Computed values

Nb5Sr5O17 (Pnnm) by r2SCAN => formation energy from the elements -3.19 eV atom⁻¹
IrCo3Mn2 (C2/m), treated as non-magnetic by r2SCAN => formation energy from the elements 0.34 eV atom⁻¹
MoNiCa2O6 (P21/c) by r2SCAN => formation energy from the elements -2.52 eV atom⁻¹
SbSeI (Pnma) by r2SCAN+rVV10 => formation energy from the elements -0.37 eV atom⁻¹; vs observed: formation enthalpy = -77.31 kJ/mol (powder, 298 K, electromotive force)
SnGaO2 (R-3m) by r2SCAN => formation energy from the elements -1.52 eV atom⁻¹
BeB10CAs2 (Cm) by r2SCAN+rVV10 => formation energy from the elements -0.06 eV atom⁻¹
ZrSi6 (C2/m) by r2SCAN => formation energy from the elements -0.07 eV atom⁻¹
Sc4C2SBrCl (P63mc) by r2SCAN => formation energy from the elements -1.61 eV atom⁻¹
Zr2SiN4 (Pmna) by r2SCAN => formation energy from the elements -1.51 eV atom⁻¹
TiGeRuO6 (Cmm2) by r2SCAN => formation energy from the elements -2.08 eV atom⁻¹
Mo3Mn6InSi2 (Immm), no spin by r2SCAN => formation energy from the elements 0.10 eV atom⁻¹
RuMnSrKO6 (F-43m) by r2SCAN => formation energy from the elements -1.95 eV atom⁻¹
Fe2Bi2O5 (I4/mmm) by r2SCAN+U+rVV10 => formation energy from the elements -1.24 eV atom⁻¹
GaZnPO (P3) by r2SCAN+rVV10 => formation energy from the elements -0.98 eV atom⁻¹
Co2MnO5(OH) (Pmn21) by r2SCAN => formation energy from the elements -1.42 eV atom⁻¹
IrHfPtO6 (Pca21) by r2SCAN => formation energy from the elements -1.72 eV atom⁻¹
MoPtAg2Te6 (P-31m) by r2SCAN+rVV10 => formation energy from the elements -0.02 eV atom⁻¹
MnMoTi2 (Fm-3m) by r2SCAN => formation energy from the elements -0.12 eV atom⁻¹
In9B (P21/m) by r2SCAN => formation energy from the elements 0.04 eV atom⁻¹
WTaCaC (Cmcm) by r2SCAN => formation energy from the elements -0.27 eV atom⁻¹
PtSe (P42/mmc) by r2SCAN => formation energy from the elements -0.38 eV atom⁻¹
TiZrCs5F13 (P3m1) by r2SCAN => formation energy from the elements -3.50 eV atom⁻¹
wurtzite CuI (P63mc) by r2SCAN => formation energy from the elements -0.19 eV atom⁻¹; vs observed: CuI (marshite, F-43m): formation enthalpy = -67.8 kJ/mol (298 K)
HfY3N4 (Cmmm) by r2SCAN => formation energy from the elements -1.97 eV atom⁻¹
Be3Mn3C (Fd-3m) by r2SCAN => formation energy from the elements -0.16 eV atom⁻¹
CoMoMg (F-43m) by r2SCAN => formation energy from the elements 0.59 eV atom⁻¹
Zr2TiMo4CrN3 (P4/mmm) by PBEsol => formation energy from the elements -0.97 eV atom⁻¹
HfMgRb2O4 (Pnnm) by r2SCAN => formation energy from the elements -2.65 eV atom⁻¹
IrAlSr2S5 (P21/c) by r2SCAN => formation energy from the elements -1.54 eV atom⁻¹
CrO(SO4) (P212121) by r2SCAN+U => formation energy from the elements -1.67 eV atom⁻¹
BaIn2Ge6As2 (R-3m) by r2SCAN => formation energy from the elements -0.33 eV atom⁻¹
OsScPb2O6 (R3) by HSE06 => formation energy from the elements -1.71 eV atom⁻¹